Simulation summary

Formula, Symmetry, System, Theory, Result, experimental value
AlTiN, I-4m2, -, DFT (r2SCAN), crystallographic density Dx 4.166 g cm⁻³; mean nearest-neighbour distance 2.022 Å; cell parameter a 4.171 Å; unit-cell edge length c 8.145 Å; avg. NN distance at the Al site (3 neighbors) 2.071 Å, -
fcc La, -, -, DFT (PBEsol), crystallographic density Dx 6.758 g cm⁻³; mean nearest-neighbour distance 3.641 Å; cell parameter a 5.149 Å; avg. NN distance at the La site (12 neighbors) 3.641 Å, "density = 6.15 g/cm³ (fcc, 293 K), a = 5.3 Å (fcc, phase stable above 310 C)"
V, Im-3m, +1% axial strain in the [001] direction, DFT (PBEsol), crystallographic density Dx 6.510 g cm⁻³; mean nearest-neighbour distance 2.565 Å; distance from vanadium to the closest atom in its first coordination shell 2.565 Å; maximum distance from V to its first-shell neighbors 2.565 Å; strain averaged over the two transverse directions -0.358 %, unstrained V (Im-3m): density = 6120 kg/m³ (323 K)
Al2GaP2N, I-4m2, -, DFT (PBEsol), crystallographic density Dx 3.388 g cm⁻³; mean nearest-neighbour distance 2.155 Å; cell parameter a 3.646 Å; unit-cell edge length c 14.73 Å; avg. NN distance at the N site (4 neighbors) 2.009 Å, -
pyrite-type NiAs2, -, -, DFT (PBEsol), crystallographic density Dx 7.403 g cm⁻³; mean nearest-neighbour distance 2.373 Å; cell parameter a 5.720 Å; avg. NN distance at the Ni site (6 neighbors) 2.373 Å, "density = 7.24 g/cm³ (pyrite, 298 K), a = 5.77 Å"
Pd3Ru, Pm-3m, -, DFT (PBEsol), crystallographic density Dx 12.29 g cm⁻³; mean nearest-neighbour distance 2.718 Å; cell parameter a 3.844 Å; average bond length from Pd to its 12 closest atoms 2.718 Å; average bond length from Ru to its 12 closest atoms 2.718 Å, -
Ag2LiGe, Fm-3m, -, DFT (PBEsol), crystallographic density Dx 7.844 g cm⁻³; mean nearest-neighbour distance 2.728 Å; cell parameter a 6.300 Å; avg. NN distance at the Ag site (8 neighbors) 2.728 Å, a = 6.326 Å (diffraction)
Sr3PbSe4, Pm-3m, -, DFT (PBEsol), crystallographic density Dx 5.538 g cm⁻³; mean nearest-neighbour distance 3.088 Å; cell parameter a 6.177 Å; average bond length from Sr to its 6 closest atoms 3.088 Å; average bond length from Pb to its 6 closest atoms 3.088 Å, -